Relaxed structures from a DFT study of Ir on Ga's site in GaAs (F-43m); neutral

They can include metastable forms, forms that only their symmetry keeps from distorting, and reference structures, such as a clean host or a free molecule. Many lattices were held, and may come from another functional.

A supercell with the defect (32 As, 31 Ga and 1 Ir atoms), relaxed in r2SCAN:
64
Lattice="0 11.3437 0 -11.3437 0 0 0 0 11.3437" pbc="T T T"
Ga -5.672 0.001 0.001
Ir 0 0.001 0.001
Ga -2.828 2.829 0.003
Ga -5.672 5.673 0
Ga 0 5.673 0.001
Ga -8.516 8.516 0.003
As -9.971 1.374 1.374
As -4.252 1.418 1.418
As -7.091 4.253 1.421
As -1.417 4.253 1.418
As -9.927 7.092 1.418
As -4.253 7.092 1.421
As -7.092 9.928 1.418
As -1.373 9.971 1.374
Ga -2.829 0.003 2.829
Ga -5.671 2.837 2.837
Ga -0.003 2.829 2.829
Ga -8.508 5.673 2.837
Ga -2.837 5.672 2.837
Ga -11.341 8.516 2.829
Ga -5.673 8.508 2.837
Ga -8.516 11.342 2.829
As -7.091 1.421 4.253
As -1.417 1.418 4.253
As -9.923 4.253 4.253
As -4.254 4.255 4.254
As -7.09 7.091 4.254
As -1.421 7.092 4.253
As -9.927 9.927 4.253
As -4.253 9.924 4.253
Ga -5.672 0.001 5.672
Ga 0 0.001 5.672
Ga -8.508 2.837 5.673
Ga -2.837 2.837 5.672
Ga -5.672 5.673 5.672
Ga 0 5.673 5.672
Ga -8.508 8.508 5.672
Ga -2.837 8.508 5.673
As -9.927 1.418 7.092
As -4.253 1.421 7.092
As -7.09 4.255 7.091
As -1.421 4.253 7.092
As -9.923 7.092 7.092
As -4.254 7.091 7.091
As -7.091 9.924 7.092
As -1.417 9.927 7.092
Ga -8.516 0.003 8.516
Ga -11.341 2.829 8.516
Ga -5.673 2.837 8.508
Ga -8.508 5.672 8.508
Ga -2.837 5.673 8.508
Ga -5.671 8.508 8.508
Ga -0.003 8.516 8.516
Ga -2.829 11.342 8.516
As -7.092 1.418 9.927
As -9.927 4.253 9.927
As -4.253 4.253 9.924
As -7.092 7.092 9.924
As -1.417 7.092 9.927
As -4.252 9.928 9.927
As -1.373 1.374 9.971
As -9.971 9.971 9.971
Ga -8.516 2.829 11.342
Ga -2.829 8.516 11.342

A supercell with the defect (108 As, 107 Ga and 1 Ir atoms), relaxed in r2SCAN:
216
Lattice="0 17.0155 0 -17.0155 0 0 0 0 17.0155" pbc="T T T"
Ga -5.649 -0.001 0.001
Ga -8.512 8.505 0.002
Ga -2.836 8.509 -0.001
Ga -5.676 11.342 0.007
Ga 0.001 11.339 0.008
Ga -11.359 11.365 0.004
Ga -14.246 14.225 0.018
Ga -8.504 14.188 0
Ga -2.818 14.166 0.032
Ir -0.186 16.968 0.048
As -15.702 1.336 1.28
As -9.929 1.415 1.412
As -4.207 1.402 1.408
As -12.781 4.237 1.405
As -7.077 4.241 1.414
As -1.412 4.265 1.409
As -15.594 7.092 1.414
As -9.927 7.078 1.414
As -4.255 7.088 1.415
As -12.756 9.924 1.418
As -7.096 9.921 1.42
As -1.421 9.921 1.423
As -4.259 12.75 1.433
As -15.606 12.751 1.437
As -9.926 12.769 1.417
As -12.773 15.599 1.416
As -7.079 15.599 1.416
As -1.358 15.495 1.52
Ga -8.504 0 2.828
Ga -11.357 2.829 2.823
Ga -5.645 2.821 2.821
Ga -0.023 2.802 2.798
Ga -14.179 5.665 2.825
Ga -8.506 5.659 2.828
Ga -2.836 5.673 2.833
Ga -17.012 8.506 2.835
Ga -11.34 8.5 2.833
Ga -5.68 8.499 2.836
Ga -14.173 11.335 2.84
Ga -8.513 11.342 2.836
Ga -2.844 11.326 2.848
Ga -11.349 14.181 2.834
Ga -5.675 14.173 2.842
Ga -14.246 16.997 2.79
Ga -2.818 16.984 2.849
Ga -0.003 14.077 2.938
As -12.798 1.405 4.218
As -7.078 1.413 4.242
As -15.6 4.225 4.223
As -9.932 4.243 4.242
As -4.249 4.249 4.249
As -12.762 7.081 4.248
As -9.926 15.598 4.247
As -1.418 1.406 4.257
As -7.096 7.08 4.251
As -1.417 7.087 4.251
As -15.596 9.92 4.259
As -9.929 9.921 4.255
As -4.265 9.911 4.26
As -1.441 12.694 4.322
As -12.76 12.76 4.256
As -7.097 12.757 4.258
As -15.606 15.578 4.265
As -4.258 15.582 4.266
Ga -14.182 2.828 5.66
Ga -8.505 2.829 5.656
Ga -2.836 2.831 5.669
Ga -11.341 5.666 5.664
Ga -5.674 5.664 5.666
Ga -0.003 5.656 5.654
Ga -14.176 8.501 5.668
Ga -8.509 8.503 5.671
Ga -2.838 8.499 5.675
Ga -17.013 11.307 5.709
Ga -11.345 11.341 5.674
Ga -5.677 11.34 5.676
Ga -14.173 14.176 5.68
Ga -8.513 14.179 5.674
Ga -2.844 14.167 5.69
Ga -11.359 17.011 5.65
Ga -5.675 17.009 5.673
Ga 0.001 17.008 5.676
As -15.596 1.415 7.088
As -9.928 1.413 7.072
As -4.257 1.414 7.087
As -12.761 4.248 7.077
As -7.095 4.248 7.082
As -1.417 4.25 7.085
As -15.598 7.082 7.079
As -9.929 7.086 7.087
As -4.26 7.083 7.088
As -12.764 9.924 7.092
As -7.095 9.922 7.093
As -1.426 9.906 7.109
As -15.596 12.757 7.096
As -9.929 12.761 7.094
As -4.265 12.756 7.105
As -12.756 15.597 7.091
As -7.096 15.596 7.094
As -1.421 15.593 7.094
Ga -14.174 0.002 8.505
Ga -8.512 -0.002 8.511
Ga -2.836 0.001 8.507
Ga -17.011 2.838 8.503
Ga -11.335 2.835 8.494
Ga -5.676 2.834 8.502
Ga -14.174 5.673 8.496
Ga -8.507 5.671 8.503
Ga -2.836 5.671 8.503
Ga -11.343 8.509 8.506
Ga -5.673 8.507 8.509
Ga 0.001 8.505 8.51
Ga -14.176 11.348 8.514
Ga -8.509 11.345 8.512
Ga -2.838 11.341 8.517
Ga -17.012 14.18 8.51
Ga -11.34 14.183 8.516
Ga -5.68 14.18 8.516
As -12.749 1.421 9.915
As -7.083 1.416 9.932
As -1.417 1.422 9.919
As -15.592 4.263 9.913
As -9.922 4.253 9.921
As -4.261 4.255 9.917
As -12.761 7.093 9.922
As -7.093 7.091 9.925
As -1.423 7.102 9.914
As -15.598 9.937 9.934
As -9.929 9.929 9.929
As -4.26 9.928 9.932
As -12.762 12.768 9.934
As -7.096 12.764 9.936
As -1.417 12.765 9.928
As -15.594 15.602 9.923
As -9.927 15.602 9.938
As -4.255 15.6 9.927
Ga -17.006 0.013 11.337
Ga -14.163 2.848 11.321
Ga -8.504 2.836 11.343
Ga -2.835 2.845 11.332
Ga -17.007 5.701 11.315
Ga -11.338 5.677 11.338
Ga -5.673 5.674 11.341
Ga -14.174 8.52 11.342
Ga -8.507 8.513 11.345
Ga -2.836 8.513 11.344
Ga -11.341 11.352 11.349
Ga -2.836 14.183 11.343
Ga -11.35 0.005 11.354
Ga -5.656 0.002 11.359
Ga -5.674 11.349 11.351
Ga -0.003 11.362 11.36
Ga -14.18 14.191 11.351
Ga -8.506 14.187 11.356
As -15.587 1.446 12.734
As -1.431 4.308 12.708
As -9.921 1.42 12.763
As -4.223 1.423 12.78
As -12.754 4.261 12.754
As -7.084 4.253 12.763
As -15.592 7.102 12.752
As -9.922 7.095 12.762
As -4.261 7.099 12.761
As -12.761 9.938 12.767
As -7.095 9.934 12.767
As -1.417 9.931 12.765
As -15.6 12.793 12.79
As -9.932 12.773 12.773
As -4.249 12.767 12.766
As -12.781 15.611 12.778
As -7.077 15.602 12.774
As -1.412 15.606 12.751
Ga -16.993 2.926 14.089
Ga -14.22 0.023 14.193
Ga -8.504 0.004 14.185
Ga -2.769 0.019 14.208
Ga -11.341 2.84 14.175
Ga -5.662 2.835 14.18
Ga -14.163 5.695 14.168
Ga -8.504 5.673 14.179
Ga -2.835 5.684 14.171
Ga -17.011 8.512 14.177
Ga -11.335 8.521 14.18
Ga -5.676 8.514 14.182
Ga -2.837 11.346 14.184
Ga -14.182 11.356 14.188
Ga -8.505 11.359 14.187
Ga -11.357 14.192 14.187
Ga -5.645 14.195 14.194
Ga -0.023 14.217 14.214
As -12.769 1.429 15.587
As -7.077 1.415 15.601
As -1.229 1.463 15.553
As -4.224 4.235 15.592
As -15.587 4.282 15.57
As -9.921 4.252 15.596
As -12.749 7.1 15.595
As -7.083 7.084 15.599
As -1.417 7.096 15.593
As -15.596 9.928 15.6
As -9.928 9.943 15.603
As -4.257 9.929 15.601
As -12.798 12.797 15.61
As -7.078 12.774 15.602
As -1.418 12.758 15.609
As -9.929 15.604 15.601
As -4.207 15.607 15.614
As -15.702 15.735 15.68
Ga -11.358 0.006 17.009
Ga -14.219 2.823 16.993
Ga -8.504 2.831 17.012
Ga -2.769 2.808 16.997
Ga -17.006 5.679 17.002
Ga -11.35 5.661 17.011
Ga -5.656 5.657 17.014
Ga -14.174 8.51 17.013

A supercell with the defect (32 As, 31 Ga and 1 Ir atoms), relaxed in HSE06 with r2SCAN's correction to the forces for the k-mesh:
64
Lattice="0 11.3332 0 -11.3332 0 0 0 0 11.3332" pbc="T T T"
Ga -0.009 5.646 0.008
Ga -8.52 8.524 0.017
Ga -5.671 11.31 0.01
Ga -8.526 2.759 0.059
As -1.217 10.123 1.216
As -4.264 1.427 1.404
As -7.087 4.247 1.417
As -1.402 4.193 1.402
As -9.904 7.063 1.412
As -4.181 7.123 1.382
As -7.073 9.903 1.443
As -9.838 1.255 1.621
Ga -11.266 8.59 2.749
Ga -2.767 0.063 2.767
Ga -11.295 2.812 2.849
Ga -5.66 2.841 2.84
Ga -8.494 5.664 2.848
Ga -2.802 5.659 2.801
Ga -5.632 8.485 2.822
Ga -8.37 11.304 2.983
As -4.237 4.268 4.237
As -1.383 7.122 4.181
As -4.205 9.929 4.204
As -1.404 1.427 4.264
As -7.034 1.454 4.315
As -9.905 4.253 4.266
As -7.069 7.086 4.254
As -9.89 9.898 4.288
Ga -2.823 8.485 5.631
Ga -5.659 0.006 5.66
Ga -8.506 2.837 5.702
Ga -2.841 2.841 5.66
Ga -11.32 5.689 5.654
Ga -5.668 5.66 5.667
Ga -8.504 8.464 5.701
Ga -0.011 11.31 5.671
As -4.313 1.454 7.037
As -9.937 1.399 7.091
As -1.417 4.246 7.087
As -7.101 4.267 7.101
As -9.929 7.073 7.122
As -4.254 7.086 7.069
As -7.113 9.914 7.112
As -1.444 9.901 7.071
Ga -2.98 11.303 8.371
Ga -5.702 2.836 8.506
Ga -0.059 2.757 8.526
Ga -8.54 5.625 8.54
Ga -2.849 5.663 8.494
Ga -5.702 8.464 8.503
Ga -0.019 8.523 8.517
Ga -8.557 11.324 8.556
As -1.615 1.248 9.841
As -7.093 1.399 9.937
As -4.264 4.251 9.906
As -7.123 7.073 9.929
As -1.413 7.063 9.904
As -4.289 9.898 9.889
As -9.951 4.176 9.95
As -10.06 9.926 10.056
Ir -11.256 0.32 11.262
Ga -2.846 2.808 11.294
Ga -5.653 5.69 11.319
Ga -2.749 8.59 11.266

A supercell with the defect (32 As, 31 Ga and 1 Ir atoms), relaxed in HSE06 with r2SCAN's correction to the forces for the k-mesh:
64
Lattice="0 11.3332 0 -11.3332 0 0 0 0 11.3332" pbc="T T T"
Ga -5.667 0 0
Ir 0 0 0
Ga -2.826 2.826 0.005
Ga -5.667 5.666 0
Ga 0 5.666 0
Ga -8.507 8.507 0.005
As -9.958 1.376 1.375
As -4.249 1.416 1.416
As -7.085 4.248 1.418
As -1.416 4.249 1.416
As -9.917 7.084 1.416
As -4.248 7.086 1.418
As -7.084 9.918 1.416
As -1.375 9.958 1.375
Ga -2.826 0.004 2.826
Ga -5.666 2.833 2.834
Ga -0.005 2.826 2.826
Ga -8.5 5.667 2.834
Ga -2.834 5.666 2.834
Ga -11.329 8.507 2.826
Ga -5.667 8.499 2.834
Ga -8.507 11.329 2.826
As -7.085 1.419 4.248
As -1.416 1.416 4.249
As -9.914 4.248 4.248
As -4.25 4.25 4.25
As -7.083 7.084 4.25
As -1.418 7.086 4.248
As -9.917 9.918 4.249
As -4.248 9.915 4.248
Ga -5.667 0 5.667
Ga 0 0 5.667
Ga -8.5 2.833 5.667
Ga -2.834 2.833 5.666
Ga -5.667 5.666 5.667
Ga 0 5.666 5.667
Ga -8.5 8.499 5.666
Ga -2.834 8.499 5.667
As -9.917 1.416 7.084
As -4.248 1.419 7.085
As -1.418 4.248 7.085
As -7.083 4.25 7.083
As -9.914 7.086 7.085
As -4.25 7.084 7.083
As -7.085 9.915 7.085
As -1.416 9.918 7.084
Ga -8.507 0.004 8.507
Ga -11.329 2.826 8.507
Ga -5.667 2.833 8.5
Ga -8.5 5.666 8.5
Ga -2.834 5.667 8.5
Ga -5.666 8.499 8.5
Ga -0.005 8.507 8.507
Ga -2.826 11.329 8.507
As -7.084 1.416 9.917
As -9.917 4.249 9.917
As -4.248 4.248 9.914
As -7.085 7.086 9.914
As -1.416 7.084 9.917
As -4.249 9.918 9.917
As -1.375 1.376 9.958
As -9.958 9.958 9.958
Ga -8.507 2.826 11.329
Ga -2.826 8.507 11.329

A supercell with the defect (32 As, 31 Ga and 1 Ir atoms), relaxed in PBEsol with r2SCAN's correction to the forces for the k-mesh:
64
Lattice="0 11.3667 0 -11.3667 0 0 0 0 11.3667" pbc="T T T"
Ga -5.685 0 0
Ga -8.543 2.824 0.009
Ga -2.846 2.84 0.003
Ga -5.682 5.685 0.011
Ga 0 5.681 0
Ga -8.526 8.52 0.004
Ga -2.819 8.548 -0.001
As -1.326 10.04 1.326
As -9.998 1.369 1.396
As -4.262 1.42 1.42
As -7.107 4.259 1.425
As -1.419 4.259 1.419
As -9.946 7.104 1.421
As -4.25 7.117 1.418
As -7.107 9.947 1.42
Ga -2.818 0.001 2.818
Ga -5.684 2.844 2.847
Ga -0.003 2.841 2.846
Ga -8.523 5.682 2.847
Ga -2.841 5.688 2.84
Ga -5.678 8.526 2.84
Ga 0.001 8.548 2.818
Ga -8.526 11.364 2.846
As -1.418 7.117 4.25
As -4.249 9.949 4.249
As -7.101 1.426 4.27
As -1.42 1.421 4.262
As -9.941 4.266 4.27
As -4.259 4.268 4.259
As -7.099 7.107 4.26
As -9.946 9.946 4.262
Ga 0 0 5.685
Ga -8.53 2.837 5.694
Ga -2.847 2.844 5.684
Ga -5.685 5.682 5.685
Ga -0.011 5.685 5.682
Ga -8.523 8.52 5.684
Ga -2.841 8.526 5.678
Ga -5.682 11.355 5.682
As -9.952 1.415 7.116
As -4.27 1.426 7.101
As -7.105 4.262 7.105
As -1.425 4.259 7.108
As -9.941 7.097 7.101
As -4.26 7.107 7.099
As -7.108 9.942 7.108
As -1.42 9.947 7.107
Ga -5.694 2.837 8.53
Ga -0.009 2.823 8.543
Ga -8.53 5.673 8.53
Ga -2.847 5.682 8.523
Ga -5.684 8.52 8.523
Ga -0.003 8.52 8.526
Ga -8.544 11.357 8.543
Ga -2.846 11.363 8.526
As -4.27 4.265 9.941
As -7.101 7.097 9.941
As -1.421 7.104 9.946
As -4.262 9.946 9.946
As -7.117 1.415 9.952
As -1.396 1.367 9.999
As -9.952 4.25 9.952
As -9.999 9.97 9.999
Ir -11.334 0.032 11.335

A supercell with the defect (32 As, 31 Ga and 1 Ir atoms), relaxed in PBEsol with r2SCAN's correction to the forces for the k-mesh:
64
Lattice="0 11.3667 0 -11.3667 0 0 0 0 11.3667" pbc="T T T"
Ga -5.684 0 0
Ir 0 0 0
Ga -8.535 2.832 0
Ga -2.832 2.832 0.001
Ga -5.684 5.683 0
Ga 0 5.683 0
Ga -8.535 8.534 0.001
Ga -2.832 8.534 0
As -10.001 1.366 1.365
As -4.259 1.419 1.419
As -7.106 4.261 1.423
As -1.419 4.259 1.419
As -9.947 7.108 1.419
As -4.26 7.106 1.423
As -7.107 9.948 1.419
As -1.365 10.002 1.365
Ga -8.535 -0.001 2.832
Ga -2.832 0 2.832
Ga -5.683 2.842 2.842
Ga -0.001 2.832 2.832
Ga -8.525 5.684 2.842
Ga -2.842 5.682 2.842
Ga -5.685 8.524 2.842
Ga 0 8.534 2.832
As -7.106 1.424 4.26
As -1.419 1.419 4.259
As -9.943 4.261 4.26
As -4.262 4.263 4.262
As -7.104 7.105 4.262
As -1.423 7.106 4.26
As -9.947 9.948 4.259
As -4.26 9.943 4.26
Ga -5.684 0 5.684
Ga 0 0 5.684
Ga -8.525 2.842 5.685
Ga -2.842 2.842 5.683
Ga -5.684 5.683 5.684
Ga 0 5.683 5.684
Ga -8.525 8.524 5.683
Ga -2.842 8.524 5.685
As -9.947 1.419 7.107
As -4.26 1.424 7.106
As -7.104 4.263 7.104
As -1.423 4.261 7.106
As -9.943 7.106 7.106
As -4.262 7.105 7.104
As -7.106 9.943 7.106
As -1.419 9.948 7.107
Ga -8.535 0 8.535
Ga -2.832 -0.001 8.535
Ga -5.685 2.842 8.525
Ga 0 2.832 8.535
Ga -8.525 5.682 8.525
Ga -2.842 5.684 8.525
Ga -5.683 8.524 8.525
Ga -0.001 8.534 8.535
As -7.107 1.419 9.947
As -9.947 4.259 9.947
As -4.26 4.261 9.943
As -7.106 7.106 9.943
As -1.419 7.108 9.947
As -4.259 9.948 9.947
As -1.365 1.366 10.001
As -10.001 10.002 10.001
